{"compound": "PdS2Br6", "space_group": "P-1, No. 2", "system": "8 GPa", "method": "r2SCAN+rVV10", "remark": "doubtful: two programs disagree under rev-vdW-DF2", "lattice constant b [Å]": 7.176}
{"compound": "C22H10Cl4N2", "space_group": "P-1, No. 2", "system": "2 GPa", "expt.": "C22H10Cl4N2 (P-1) at ambient pressure: volume 12.57 Å³/atom (174 K, diffraction)", "method": "r2SCAN+D3(BJ)", "cell volume per atom [A^3/atom]": 10.8}
{"compound": "NaK5P2", "space_group": "P3m1", "method": "HSE06", "cell volume per atom [A^3/atom]": 33.7}
{"compound": "Sc2PSbO8", "space_group": "Cmmm, No. 65", "method": "DD-r2SCANH", "calculated band-gap energy [eV]": 3.71}
{"compound": "LaRuSn", "space_group": "P4/nmm", "method": "PBEsol", "B0 [GPa]": 74}
{"compound": "CsRbNaYCl6", "space_group": "F-43m, No. 216", "system": "-2.4% biaxial strain in (001), no Poisson relaxation", "method": "r2SCAN", "remark": "doubtful", "harmonic mean of the directional hole effective masses [mₑ]": 1.644}
{"compound": "O3-NaCoO2", "space_group": "R-3m", "system": "+1% uniaxial strain along [1-100]", "method": "LDA", "remark": "doubtful", "conduction-band effective mass [mₑ]": 1.06}
{"compound": "dialuminum trisulfide", "space_group": "Imm2, No. 44", "method": "TASK", "conduction-band effective mass [mₑ]": 0.42}
{"compound": "Mg2Y6N", "space_group": "Fm-3m, No. 225", "method": "TASK", "calculated band-gap energy [eV]": 0.00}
{"compound": "stannic sulfide", "space_group": "P21/c, No. 14", "expt.": "SnS2 (CdI2 type, P-3m1): smallest direct gap 2.88 eV (single crystal, forbidden direct transitions, optical absorption)", "method": "GW (G0W0 from r2SCAN)", "calculated minimum vertical band gap [eV]": 3.245}
{"compound": "Ti5Pd", "space_group": "P4/mmm, No. 123", "system": "+1.6% axial strain in the [001] direction", "method": "r2SCAN", "cell volume per atom [A^3/atom]": 16.8}
{"compound": "Pt2Cu2Ga", "space_group": "R-3m", "method": "mBEEF", "remark": "doubtful: it includes the strain energy of another functional's geometry", "ΔEf [eV/atom]": -0.11}
{"compound": "RuAu3Al4", "space_group": "P4/mmm, No. 123", "method": "HSE06", "frequency of the lowest Γ-point optical mode (negative values denote imaginary frequencies) [cm^-1]": -40.72}
{"compound": "NbAu2Co", "space_group": "P4/mmm, No. 123", "method": "PBEsol", "cell volume per atom [A^3/atom]": 15.4}
{"compound": "AlGa4NP4", "space_group": "R3m", "system": "-3% biaxial strain in the (0001) plane", "method": "LDA", "cell volume per atom [A^3/atom]": 17.1}
{"compound": "ZrCuGe", "space_group": "P4/nmm, No. 129", "method": "r2SCAN", "reflectivity R(λ = 589 nm) [%]": 47.46, "optical constant n at 589 nm": 3.598, "extinction coefficient k at 589 nm": 2.500, "optical constant n at 193 nm": 2.054, "extinction coefficient k at 193 nm": 2.215}
{"compound": "NiPtTe10", "space_group": "C2/m, No. 12", "system": "-1% isotropic strain within the (001) plane", "method": "r2SCAN", "average DOS within approximately ±0.4 eV of the Fermi level [states/eV per atom]": 0.372, "elastic strain energy [meV/atom]": 1.641, "average of the two in-plane principal stresses (tension taken as positive) [GPa]": -0.933}
{"compound": "HfZr3Ti4Ge4", "space_group": "Amm2, No. 38", "system": "-3.6% isotropic strain within the (010) plane", "method": "r2SCAN", "cell volume per atom [A^3/atom]": 17.1}
{"compound": "SrSbAsO6", "space_group": "P312, No. 149", "method": "DD-RSH-CAM", "absorption edge at α = 10 μm⁻¹ [eV]": 7.564, "reflectivity R(λ = 589 nm) [%]": 6.650, "optical constant n at 589 nm": 1.695, "extinction coefficient k at 589 nm": 0.000, "optical constant n at 193 nm": 1.883, "extinction coefficient k at 193 nm": 0.000}
{"compound": "Fe2NiB", "space_group": "I-4, No. 82", "system": "+1.5% axial strain in the [100] direction", "method": "PET-OMat-S (machine-learned potential)", "elastic strain energy [meV/atom]": 0.707, "axial stress under uniaxial loading (tensile positive) [GPa]": 1.555}
{"compound": "Mg2HfAl", "space_group": "P4/mmm", "method": "MS2", "average DOS within approximately ±0.2 eV of the Fermi level [states/eV per atom]": 0.420, "Fermi velocity averaged over the Fermi surface [10⁵ m/s]": 5.478}
{"compound": "W2Co3Ag3", "space_group": "Amm2, No. 38", "method": "LDA", "average DOS within approximately ±0.2 eV of the Fermi level [states/eV per atom]": 1.024}
{"compound": "In4SnSe4", "space_group": "Pa-3, No. 205", "method": "BEEF-vdW", "cell volume per atom [A^3/atom]": 31.7}
{"compound": "Ti3Ru2Ir", "space_group": "I4/mmm, No. 139", "system": "I4/mmm chemical order, 56% hetero-pairs", "method": "PET-MAD-S 1.6 (machine-learned potential)", "E − E(P4/mmm ordering) [meV/atom]": -9.633}
{"compound": "Li2AgF3", "space_group": "P-3m1, No. 164", "method": "LAK", "remark": "doubtful: the cell isn't fully relaxed", "calculated minimum vertical band gap [eV]": 3.007}
{"compound": "Ti4RuCu3", "space_group": "Pmm2, No. 25", "method": "PBEsol", "average DOS within approximately ±0.2 eV of the Fermi level [states/eV per atom]": 0.817}
{"compound": "K3NaAu2As2", "space_group": "Pm, No. 6", "system": "2 GPa", "method": "HSE06", "lattice parameter a [Å]": 5.944, "lattice constant b [Å]": 5.938, "lattice constant c [Å]": 6.184, "crystallographic density Dx [g/cm3]": 5.364, "⟨dNN⟩ [Å]": 2.858, "shortest As–X distance (X in the first shell) [Å]": 2.492}
{"compound": "elemental rhodium", "system": "-1.2% axial strain in the [111] direction", "method": "GFN1-xTB (tight binding)", "elastic strain energy [meV/atom]": 1.595, "axial stress under uniaxial loading (tensile positive) [GPa]": -3.043}
{"compound": "TiFe3Tl2", "space_group": "P4/mmm, No. 123", "method": "PET-OMat-S (machine-learned potential)", "cell volume per atom [A^3/atom]": 16.7}
{"compound": "Ti6CSe2", "space_group": "C2/m, No. 12", "system": "-1.2% isotropic strain within the (001) plane", "method": "SevenNet-l3i5 (machine-learned potential)", "cell volume per atom [A^3/atom]": 15.2}
{"compound": "Mg2ZrPbO6", "space_group": "R3, No. 146", "method": "MACE-MPA-0+D3(BJ) (machine-learned potential)", "cell volume per atom [A^3/atom]": 12.0}
{"compound": "C18H14O2Se2", "space_group": "P-1, No. 2", "method": "HSE06+D3", "calculated minimum vertical band gap [eV]": 1.699}